Computed values

Formula  Space group  Case  Method  Remark  Result  measured
trigonal In₃Ga₂AlN₆  No. 156  neutral missing In atom (site 1 of 3), 36-atom cell  GGA-PBE  -  average displacement of first-nearest-neighbor atoms away from the defect site 0.094 Å; maximum host-atom displacement 0.183 Å  -
rhombohedral HgGeSb₂(112̄0) surface  No. 160  4.5 Å film  r²SCAN  -  ionisation energy 4.99 eV  -
hexagonal HfZr₃Nb₄N₈  No. 187  -  PET-MAD-S 1.6 (machine-learned potential)  -  ΔH_f -1.66 eV per atom  -
orthorhombic TaNb₂MoAl₁₂  No. 47  -  r²SCAN  -  lattice parameter a 3.824 Å; b-axis lattice constant 7.631 Å; c 8.483 Å  -
monoclinic CaTi₂S₄  No. 10  -  DFT-LDA  -  N(E) within ~0.4 eV of E_F 0.553 states/eV per atom  -
rhombohedral MgCd₃SSe₃(112̄0) surface  No. 160  10.6 Å film  GGA-PBEsol  -  EA 4.28 eV  -
rutile VO₂(100) surface  -  11.5 Å film  GGA-PBE  -  specific surface energy 0.45 J/m²  -
rhombohedral Sb(112̄0) surface  No. 166  8.8 Å film  GGA-PBE  -  WF 4.32 eV  Sb (rhombohedral, R-3m): work function 4.55 eV
ZnSnI₂Br₄  -  free-standing 2D crystal  HSE06@PBE  -  EA 4.78 eV  -
rhombohedral AgTaO₃(112̄0) surface  No. 167  5.5 Å film  GGA-PBEsol  -  ionisation energy 5.63 eV  -
monoclinic BiSbSeTe₂  No. 6  -  rev-vdW-DF2  -  ΔH_f -0.22 eV per atom  -
hexagonal GeSb₂Te₄  -  -  r²SCAN  doubtful  N(E) within ~0.2 eV of E_F 0.297 states/eV per atom  -
MgCuO3  R-3  (0001) surface, 9.1 Å film  GGA-PBE  -  maximum site-projected spin moment 0.657 μ_B  -
RbSrCO3F  P-6m2  (11-20) surface, 13.2 Å film  r²SCAN  -  ionisation energy 5.55 eV  -
MoS₂  -  substitutional P on the S site in a sheet, 12.5% P  GGA-PBE  -  computed largest energy gap near the Fermi level 1.489 eV; computed HOMO-LUMO gap 0.000 eV  -
alpha-cristobalite GaPO₄  -  -  PBE+D3  -  computed band gap E_g 4.61 eV  GaPO4 (P3121): band gap 7.1 eV